Calculated properties

Within rVV10, a neutral O interstitial in NiCO5 [P1] (35-atom cell) is found to have a largest spin moment on one atom of 1.242 μB.
orthorhombic YFeO₃(100) surface [Pnma] (8.3 Å film) was studied in DFT-HSE06 (remark: doubtful: the run may have ended in a false, metastable or unconverged electronic or spin state), where its largest spin moment on one atom equals 3.945 μB.
CaMnF₆(010) surface [C2/m] (5.7 Å film) was studied in DFT-r2SCAN (remark: doubtful: the result may have an error that comes from the set-up or the analysis), where its largest spin moment on one atom equals 2.486 μB.
RuAgF6 [R-3] was studied in AM05, where its largest spin moment on one atom equals 1.901 μB.
Germanium replacing tantalum (Ge_Ta) in Ba₂BiTaO₆ [C2/m] (1 in 4) was studied in N12, where its largest spin moment on one atom equals 0.046 μB.
Within DFT-PBEsol, RbCeSe2 [R-3m] is found to have a largest spin moment on one atom of 0.947 μB.
Within TASK, HoOF [R-3m] is found to have a largest spin moment on one atom of 3.870 μB.
Within DFT-r2SCAN, Ti₆Co₇(101̄1) surface [R3̄m] (12.1 Å film) (remark: doubtful: two programs disagree under PBEsol) is found to have a largest spin moment on one atom of 1.807 μB.
Mn2HfSnO6 [R3] was studied in mBJ, where its largest spin moment on one atom equals 4.496 μB.
Fe₅WSi₄(110) surface [P4/mmm] (3.8 Å film) was studied in DFT-PBEsol, where its largest spin moment on one atom equals 2.163 μB.
Bi substituting for Mg in rutile MgF2 [P42/mnm] (1 in 8) was studied in mBJ (remark: doubtful: differences from other cells or methods may come from unequal k-meshes, smearings or other settings), where its largest spin moment on one atom equals 0.667 μB.
Within HSE03, a (11-20) film of PtFeO2 (about 8 Å thick (on the ordered crystal's own axes)) is found to have a largest spin moment on one atom of 3.817 μB.
A neutral vacancy on the aluminum sublattice (V_Al) in Fe₂Pt₃Al [Cmmm] (36-atom cell) was studied in DFT-r2SCAN, where its largest spin moment on one atom equals 3.273 μB.
NiNbO₄ [I4₁md] was studied in DFT-PBEsol, where its largest spin moment on one atom equals 0.770 μB.
Within DFT-HSE06, CoPd(112̄0) surface [P6̄m2] (6.6 Å film) is found to have a largest spin moment on one atom of 2.499 μB.
Within PBEsol+SOC, the (001) surface of FrVTe2 [C2/c] (5.6 Å film) is found to have a largest spin moment on one atom of 2.066 μB and a largest orbital moment on one atom, in size of 0.055 μB.
Within DFT-PBEsol, SrCaNi4F12 [C2/m] is found to have a largest spin moment on one atom of 1.693 μB, a median energy of the optical transitions of 11.31 eV and an energy of mixing from SrNi2F6 and CaNi2F6 in the P-31m structure of 5.142 meV/atom.
TaRuO₄(100) surface [I4₁md] (10.2 Å film) was studied in DFT-HSE06, where its largest spin moment on one atom equals 1.253 μB.
Cu₃Nb₂O₈(010) surface [P1̄] (9.6 Å film) was studied in DFT-HSE06 (remark: not the ground state), where its largest spin moment on one atom equals 0.733 μB.
The (001) surface of LaCrF6 [Fm-3m] (4.2 Å film) was studied in DFT-HSE06, where its largest spin moment on one atom equals 2.495 μB.
wolframite-type NiWO₄ was studied in DFT-HSE06 (remark: not the ground state), where its largest spin moment on one atom equals 1.714 μB. In experiments on it, the ordered moment is 2.25 μB (for Ni, by neutron diffraction, on a single crystal).
Cadmium replacing aluminum (Cd_Al) in Cs₂LiAlCl₆ [Fm3̄m] (1 in 4) was studied in RS-DDH, where its largest spin moment on one atom equals 0.063 μB.
Within r2SCAN+rVV10, Co₂Pt₃Ni(0001) surface [P3̄m1] (6.4 Å film) is found to have a largest spin moment on one atom of 2.145 μB.
Within r2SCAN+rVV10, BaScIrO₆(112̄0) surface [P312] (5.3 Å film) is found to have a largest spin moment on one atom of 0.000 μB.
CuMnGaS₃ [P1] was studied in DFT-PBEsol, where its largest spin moment on one atom equals 4.130 μB.
Within PBEsol+U, K₂MnGeF₆(101̄0) surface [R3̄] (5.2 Å film) is found to have a largest spin moment on one atom of 4.661 μB.
Within DFT-HSE06, Y₃TiO₆ [R3] is found to have a largest spin moment on one atom of 0.765 μB and an energy of mixing from Ti2O3 and Y2O3 in the R-3c structure of 18.89 meV/atom.
A slab model of the (001) surface of Co₂Pt (about 11 Å thick, with Rh for the outermost Co) was studied in mBEEF, where its largest spin moment on one atom equals 2.098 μB.
A neutral vacancy on the silicon sublattice (V_Si) in Ge₂Si [P31m] (36-atom cell) was studied in B3PW91, where its largest spin moment on one atom equals 0.188 μB.
Within DFT-PBEsol, TiNiSi-type MnCoGe(010) surface (5.6 Å film) is found to have a largest spin moment on one atom of 3.388 μB.
Within DFT-PBEsol, neutral interstitial hydrogen (Hᵢ) in CsAcSSe [R3m] (28-atom cell) is found to have a largest spin moment on one atom of 0.170 μB.
CmCl₃ [P6₃/m] was studied in HISS, where its largest spin moment on one atom equals 6.797 μB.